DFT results

Calculations on PbNdZnTaO6 (F-43m) (at 10 GPa) with DFT-PBE yield a cell volume per atom of 12 Å^3/atom.
With DFT-PBEsol, we obtain for Mn3PtO (No. 115) ([110] axis strained uniaxially by +1.6%) a cell volume per atom of 12 Å^3/atom.
With PET-MAD-S 1.6+D3(BJ) (machine-learned potential), we obtain for ruthenium(VIII) oxide (No. 218) (+2.4% isotropic strain within the (111) plane) a cell volume per atom of 16 Å^3/atom.
With DFT-PBE, we obtain for Hf3TiO8 (No. 123) a cell volume per atom of 11 Å^3/atom.
With SevenNet-l3i5 (machine-learned potential), we obtain for WMo2N3 (P-6m2) a cell volume per atom of 10 Å^3/atom.
With GFN1-xTB (tight binding), we obtain for W6CdSiSe6 (No. 174) a cell volume per atom of 20 Å^3/atom.
Calculations on NiAs-type platinum monobismuthide (No. 194) with revTPSS yield a cell volume per atom of 23 Å^3/atom. Experiment gives PtBi (P63/mmc) a volume of 22.13 Å³/atom (diffraction).
Calculations on lutetium scandium oxide (No. 12) with DFT-PBE yield a cell volume per atom of 13 Å^3/atom.
With DFT-PBE, we obtain for B2 ZrCu (-1.5% isotropic strain within the (001) plane) a cell volume per atom of 17 Å^3/atom.
Calculations on Li2FeTe2 (No. 115) (+1% isotropic strain within the (001) plane) with DFT-PBE (remark: not the ground state) yield a cell volume per atom of 26 Å^3/atom.
With PET-OMat-S (machine-learned potential), we obtain for WVO4 (No. 14) (+0.8% isotropic strain within the (010) plane) a cell volume per atom of 12 Å^3/atom.
With DFT-PBE, we obtain for NbP (P-6m2) (at 2.5 GPa) a cell volume per atom of 16 Å^3/atom.
With GFN1-xTB (tight binding), we obtain for InGa2P3 (No. 44) (+2% isotropic strain within the (001) plane) a cell volume per atom of 24 Å^3/atom.
With DFT-PBE, we obtain for Ru2RhNiAl4 (No. 166) a cell volume per atom of 13 Å^3/atom.
With DFT-PBE, we obtain for CuFeZr2O6 (No. 146) a cell volume per atom of 12 Å^3/atom.
Calculations on WGeSi (No. 107) with DFT-PBE yield a cell volume per atom of 15 Å^3/atom.
With DFT-r2SCAN, we obtain for ZnTiPt2 (No. 225) a cell volume per atom of 15 Å^3/atom.
Calculations on hexagonal zinc(II) selenide with DFT (LDA) yield a cell volume per atom of 22 Å^3/atom. As measured, ZnSe (P63mc) has a volume of 22.39 Å³/atom (diffraction).
Calculations on β-germanium monotelluride with DFT-r2SCAN yield a cell volume per atom of 26 Å^3/atom. Experimentally, GeTe (Fm-3m) has a volume of 27.27 Å³/atom (diffraction).
Calculations on TaNb3VN5 (No. 8) (-1.2% isotropic strain within the (001) plane) with DFT-PBEsol yield a cell volume per atom of 10 Å^3/atom.
With DFT-PBE, we obtain for HfMo (Cmmm) a cell volume per atom of 18 Å^3/atom.
With DFT-PBEsol, we obtain for LaYAl2O6 (No. 123) a cell volume per atom of 10 Å^3/atom.
With DFT-PBEsol, we obtain for LiZn13 (No. 226) a cell volume per atom of 15 Å^3/atom.
Calculations on In2GaAl4N7 (No. 44) with PET-OMAD-S (machine-learned potential) yield a cell volume per atom of 12 Å^3/atom.
With MACE-MPA-0 (machine-learned potential), we obtain for Pb3ZnTe4 (R-3m) a cell volume per atom of 32 Å^3/atom.
With PET-OMAD-S (machine-learned potential), we obtain for KSrI3 (No. 127) a cell volume per atom of 47 Å^3/atom.
With DFT-PBE, we obtain for fluorite-type strontium difluoride (P = 6 GPa) a cell volume per atom of 15 Å^3/atom. When SrF2 (Fm-3m) at ambient pressure is measured, the volume is 15.54 Å³/atom (diffraction).
Calculations on Ti2AuCu (No. 99) with DFT-PBE yield a cell volume per atom of 16 Å^3/atom.
Calculations on TiNbCo4 (F-43m) (-1.5% biaxial strain in the (110) plane) with PET-MAD-S 1.6 (machine-learned potential) yield a cell volume per atom of 12 Å^3/atom.
Calculations on Pd4GeSi (No. 187) with MACE-MPA-0 (machine-learned potential) yield a cell volume per atom of 15 Å^3/atom.
Calculations on In3GaTe2Se2 (P3m1) (+0.8% biaxial strain in the (0001) plane) with PBE+D3(BJ) yield a cell volume per atom of 31 Å^3/atom.
With SCAN, we obtain for TaRuCo2 (No. 123) a cell volume per atom of 13 Å^3/atom.